As measured, KICl2 (P21/c) has a volume of 33.47 Å³/atom (diffraction). Within r2SCAN, KICl2 [P4/mmm] is found to have a mean atomic volume of 36 Å3/atom.

Within r2SCAN+U, monoclinic Sm₂MgCoO₆ [P2₁/c, No. 14] is found to have a mean atomic volume of 11 Å3/atom.

Within PBE0, Rb2HgZnF6 [Fm-3m] is found to have a mean atomic volume of 16 Å3/atom.

Within r2SCAN+rVV10, monoclinic Hf₃TeSe₅ [Cm, No. 8] is found to have a mean atomic volume of 27 Å3/atom.

Within PBE, KBaTaSe4 [P21/m] is found to have a mean atomic volume of 35 Å3/atom.

cubic BAsH₂ [P2₁3, No. 198] was studied in r2SCAN, where its mean atomic volume equals 11 Å3/atom.

ZnSc2S4 [Fd-3m] was studied in HSE06+D3, where its mean atomic volume equals 20 Å3/atom.

Within r2SCAN, orthorhombic NaNiF₄ [Cmc2₁, No. 36] is found to have a mean atomic volume of 12 Å3/atom.

orthorhombic ordered Cs₀.₅Rb₀.₅SCN [Pmm2, No. 25] was studied in PBEsol, where its mean atomic volume equals 26 Å3/atom.

In the lab, KAsSe2 (P1) shows a volume of 30.79 Å³/atom (diffraction). Within r2SCAN, monoclinic KAsSe₂ [Cc, No. 9] is found to have a mean atomic volume of 32 Å3/atom.

Within r2SCAN, SrPdO3 [Pnma] is found to have a mean atomic volume of 12 Å3/atom.

Within PBEsol, rhombohedral Li₃Ti₄C [R3̄m, No. 166] is found to have a mean atomic volume of 16 Å3/atom.